Computed values

B6NP3Sb2 (space group P3m1, trigonal) was studied in DFT (r2SCAN), where its density of states within about 0.4 eV of the Fermi level equals 0.047 states/eV per atom.

kesterite-type Cu2ZnSnS4 was studied in vdW-DF-cx, where its energy of formation equals -0.60 eV/atom. In the lab, it shows a formation enthalpy of -467.6 kJ/mol.

Au2PCl (space group R3m, rhombohedral) was studied in PBEsol+D4, where its energy of formation equals 0.07 eV/atom.

Within DFT (r2SCAN), an ultrathin sheet of WS2 is found to have an electron affinity of 3.98 eV.

Mn2ZnAl (space group P4/mmm) (-0.8% uniaxial strain along [001]) was studied in PET-OMat-S (machine-learned potential), where its volume equals 13.3 Å³/atom.

Ta3Ni20B6 (space group Fm-3m, cubic) was studied in DFT (PBE), where its calculated gap between filled and empty bands at the mesh's k-points, which can be wider than the band gap (0 if under 0.1 eV) equals 0.00 eV.

BiTe (space group P-3m1) was studied in GFN1-xTB (tight binding), where its shear modulus (Hill average) equals 27.04 GPa, its Young's modulus (Hill average) equals 72.11 GPa, its elastic constant C11 equals 109.6 GPa, its elastic constant C12 equals 37.70 GPa, its elastic constant C13 equals 66.19 GPa and its elastic constant C33 equals 90.59 GPa.

Within PET-OMat-S (machine-learned potential), Mg2FeVO6 (space group P4/mmm) is found to have a volume of 11.0 Å³/atom.